DFT results

| Compound | Space group | Method | a [Å] | Volumetric mass density [g/cm³] | Nearest-neighbor distance averaged over all atoms [Å] | expt. |
|---|---|---|---|---|---|---|
| AuCu3-type YIn3 | Pm-3m | DFT (PBEsol) | 4.566 | 7.560 | 3.229 | a = 4.593 Å |